Computed values

When orthorhombic dicalcium cuprate (No. 71) is calculated with G0W0 from HSE06, the least direct gap within one spin by G0W0 from HSE06 is 4.45 eV, the splitting of the conduction edge between the spins by G0W0 from HSE06 is 0.00 eV, the band gap by G0W0 from HSE06 is 3.97 eV and the splitting of the valence edge between the spins by G0W0 from HSE06 is 0.00 eV. When it is measured, the band gap is 1.7 eV (electron spectroscopy).
We ran G0W0 from HSE06 on CuCdO2 (P21/m) and found that its least direct gap within one spin by G0W0 from HSE06 is 2.88 eV, its splitting of the conduction edge between the spins by G0W0 from HSE06 is 0.00 eV, its band gap by G0W0 from HSE06 is 2.29 eV and its splitting of the valence edge between the spins by G0W0 from HSE06 is 0.00 eV.
We ran G0W0 from HSE06 on orthorhombic Mo$_{2}$MgO$_{5}$ (No. 63) and found that its least direct gap within one spin by G0W0 from HSE06 is 2.49 eV, its splitting of the conduction edge between the spins by G0W0 from HSE06 is 0.00 eV, its band gap by G0W0 from HSE06 is 2.45 eV and its splitting of the valence edge between the spins by G0W0 from HSE06 is 0.00 eV.
When monoclinic nickel(II) thiocyanate (No. 12) is calculated with G0W0 from HSE06, the least direct gap within one spin by G0W0 from HSE06 is 4.20 eV, the splitting of the conduction edge between the spins by G0W0 from HSE06 is 0.00 eV, the band gap by G0W0 from HSE06 is 3.98 eV and the splitting of the valence edge between the spins by G0W0 from HSE06 is 0.00 eV. As measured, it has a band gap of 2.5 eV (powder, diffuse reflectance).